Simulation summary

vanadium iron aluminum germanide (VFe<sub>4</sub>AlGe<sub>2</sub>) [R-3m] by PBEsol → V/N 11.2 Å^3/atom
lanthanum nitride (LaN<sub>2</sub>) [I4/mmm] by MACE-MPA-0 (machine-learned potential) → formation enthalpy -0.93 eV atom⁻¹
rubidium cadmium phosphide (RbCdP) [P-6m2] by PBEsol → elastic stiffness constant C<sub>33</sub> 40.23 GPa, elastic stiffness constant C<sub>44</sub> 11.70 GPa, VRH Poisson's ratio 0.247, polycrystalline longitudinal elastic wave velocity v<sub>l</sub> 3.692 km s⁻¹, S-wave velocity of the polycrystalline material 2.140 km s⁻¹, elastic-constant Debye temperature T<sub>D</sub> 229.0 K
W<sub>2</sub>GeSi [Fm-3m] by MS2 → density of states N(E) averaged over approximately E<sub>F</sub> ± 0.2 eV 1.070 states/eV per atom, mean magnitude of the group velocity on the Fermi surface 4.292 10⁵ m/s
Zr3Pd [Pm-3n] by r²SCAN → density ρ 7.700 g/cm3, ⟨d<sub>NN</sub>⟩ 2.817 Å, cell parameter a 5.473 Å, average of the 14 shortest interatomic distances from the Zr site 3.180 Å
fluorite-type AuIn<sub>2</sub>, +1.6% uniaxial strain along [111] by PBEsol → lowest zone-centre optic mode frequency (negative when imaginary) 114.5 cm^-1
HfMo intermetallic [Fd-3m] by SCAN+rVV10 → calculated bandgap energy 0.00 eV
FeGa<sub>2</sub>S<sub>4</sub> (iron thiogallate) [P-42m] by HSE12s (remark: not the ground state) → maximum local spin moment 3.609 Bohr magnetons
Hf<sub>2</sub>Pd<sub>3</sub>Ag intermetallic [P4mm] by HSE06 (remark: without LO-TO splitting) → maximum zone-center phonon frequency (no LO-TO splitting) 187 cm^-1
PbAl2O4 [P6322] by r²SCAN (remark: doubtful) → directional harmonic mean hole mass ⟨1/m<sub>h</sub>*⟩⁻¹ 3.758 mₑ
SrCaMgPSb [Cmc2<sub>1</sub>] by PET-OMAD-S (machine-learned potential) → lowest zone-centre optic mode frequency (negative when imaginary) 57.75 cm^-1, orientation-averaged phonon thermal conductivity at 300 K 1.452 W/(m K), κ<sub>l</sub>,avg (300 K, no isotope scattering) 1.465 W/(m K)
corundum-type indium oxide by r²SCAN → calculated bandgap energy 1.80 eV [experimental value: band gap 3.0 eV (corundum type, approximate)]
potassium sodium gold telluride (KNaAu<sub>2</sub>Te<sub>2</sub>) [P-3m1] by PBEsol → lowest zone-centre optic mode frequency (negative when imaginary) 27.81 cm^-1
potassium indium sulfide (KInS) [Pnma] by PET-OMAD-S (machine-learned potential) → bulk modulus 30 GPa
rock-salt gallium nitride by PBEsol → G<sub>Hill</sub> 153.0 GPa, isotropic Young's modulus in the Voigt–Reuss–Hill (VRH) scheme 376.1 GPa, elastic stiffness constant C<sub>11</sub> 353.6 GPa, elastic stiffness constant C<sub>12</sub> 170.1 GPa, elastic stiffness constant C<sub>44</sub> 215.6 GPa, VRH Poisson's ratio 0.229 [experimental value: GaN (P63mc): shear modulus 120 GPa (isotropic average), Young's modulus 308 GPa (single crystal); GaN (wurtzite, P63mc): Poisson's ratio 0.23]
Ge5S3Se2 [R-3m] by HSE06 → V/N 20.6 Å^3/atom
indium vanadium oxide (InVO<sub>2</sub>) [R-3m] by HSE06 → S-wave velocity of the polycrystalline material 2.756 km s⁻¹, elastic-constant Debye temperature T<sub>D</sub> 393.4 K
rubidium mercury selenide (Rb<sub>2</sub>HgSe<sub>2</sub>) [I4/mmm], on the lattice of K2HgSe2 by HSE06 → calculated bandgap energy 2.53 eV
CdZn<sub>4</sub>S<sub>3</sub>Te<sub>2</sub> [Imm2] by r²SCAN → electron band mass 0.15 mₑ
SrCa<sub>3</sub>Pb<sub>6</sub>Ga<sub>2</sub> intermetallic [R3m], on the lattice of SrCa3Mg6Ga2 by PBEsol → lowest zone-centre optic mode frequency (negative when imaginary) -38.11 cm^-1
Li<sub>2</sub>RaGeSe<sub>4</sub> [I-42m] by r²SCAN → cell parameter a 7.063 Å, c 8.636 Å, density ρ 4.844 g/cm3, ⟨d<sub>NN</sub>⟩ 2.568 Å
Sc<sub>2</sub>SeO [R-3m] by HSE06 → highest zone-center phonon frequency of the computed cell 364.6 cm^-1
β-Si3N4 [P63/m], +3.38% shear strain between [0001] and [11-20] by PET-OMAD-S (machine-learned potential) (remark: without LO-TO splitting) → maximum zone-center phonon frequency (no LO-TO splitting) 1027 cm^-1 [experimental value: unstrained Si3N4 (P63/m): highest zone-centre phonon 1047 cm⁻¹ (Raman)]
1T-chromium diselenide by rVV10 → density of states N(E) averaged over approximately E<sub>F</sub> ± 0.2 eV 0.606 states/eV per atom, mean magnitude of the group velocity on the Fermi surface 3.654 10⁵ m/s, spin polarization around the Fermi energy 66.95 %, maximum local spin moment 2.515 Bohr magnetons